Computed values

monoclinic C₉H₆Cd₂Cl₃N₇ (space group P2₁) by r2SCAN+rVV10 → volume per atom 13 Å³/atom
monoclinic rubidium mercury fluoride RbHgF₂ (space group Pm) by DFT (r2SCAN) → volume per atom 23 Å³/atom
tetragonal Th₄CmO₁₀ (space group I4/mmm) by DFT (r2SCAN) → volume per atom 14 Å³/atom
monoclinic strontium zirconium vanadium oxide Sr₂ZrVO₆ (space group P2₁/c) by r2SCAN+U → volume per atom 13 Å³/atom
tetragonal strontium niobium arsenide SrNb₂As₂ (space group I4/mmm) by DFT (r2SCAN) → volume per atom 22 Å³/atom
monoclinic aluminum tin bromide Al₂SnBr₈ (space group C2/m) by r2SCAN+rVV10 → volume per atom 34 Å³/atom
Tl2Sn2Si2O7 (space group P-3m1) by DFT (r2SCAN) → volume per atom 17 Å³/atom
orthorhombic intermetallic Ca₆PdAu₅ (space group Cmmm) by DFT (r2SCAN) → volume per atom 23 Å³/atom
orthorhombic Li₂V₂O₃(PO₄)₂ (space group P2₁2₁2) by DFT (r2SCAN) → volume per atom 13 Å³/atom
RbNa3Ca4Br12 (space group Im-3) by r2SCAN+rVV10 → volume per atom 32 Å³/atom
GdNiSb (space group F-43m) by DFT (r2SCAN) → volume per atom 22 Å³/atom
trigonal thallium cadmium uranium chloride TlCdUCl₆ (space group P-31c) by r2SCAN+U → volume per atom 33 Å³/atom
monoclinic potassium uranium plutonium sulfide K₃U₂PuS₆ (space group C2/m) by r2SCAN+rVV10 → volume per atom 27 Å³/atom
triclinic barium vanadium oxide BaV₁₃O₁₈ (space group P1) by r2SCAN+U → volume per atom 11 Å³/atom [experiment: BaV13O18 (R-3): volume = 10.09 Å³/atom (diffraction)]
hexagonal intermetallic Ba₂Au₇Al₁₂ (space group P-6) by DFT (r2SCAN) → volume per atom 19 Å³/atom
Li14Mn2Se9 (space group P-3) by DFT (r2SCAN) → volume per atom 20 Å³/atom
Ti4In2CN (space group P-3m1) by DFT (r2SCAN) → volume per atom 15 Å³/atom
HfAg2Zn3 (space group P4/mmm) by DFT (r2SCAN) → volume per atom 16 Å³/atom
cubic intermetallic TaNbMoCr (space group F-43m) by DFT (r2SCAN) → volume per atom 16 Å³/atom
MoTeSe (space group R3m) by r2SCAN+rVV10 → volume per atom 23 Å³/atom
orthorhombic strontium copper titanium sulfide Sr₂CuTiS₅ (space group Cmc2₁) by DFT (r2SCAN) → volume per atom 21 Å³/atom
monoclinic Ag₅Hg₄P₈Cl₅ (space group C2/m) by DFT (r2SCAN) → volume per atom 22 Å³/atom
Hf5MnSb2 (space group I4/mcm) by DFT (r2SCAN) → volume per atom 21 Å³/atom
Ca2PbTeO6 (space group R3) by DFT (r2SCAN) → volume per atom 15 Å³/atom